Calculated properties

Compound	Space group	Case	Theory	Volume [Å³ per atom]	experiment
rhombohedral GeIn4O14Si3	R-3m, No. 166	-	r2SCAN	9.8	-
Y2IrSi	Amm2	-1% uniaxial strain along [001]	PET-OMat-S (machine-learned potential)	22.0	-
A15 Nb3Sn	Pm-3n	-	r2SCAN-L	18.7	volume 18.49 Å³/atom (diffraction)
hexagonal CeCuSi	P63/mmc, No. 194	-	MACE-MPA-0 (machine-learned potential)	19.9	volume 20.44 Å³/atom (diffraction)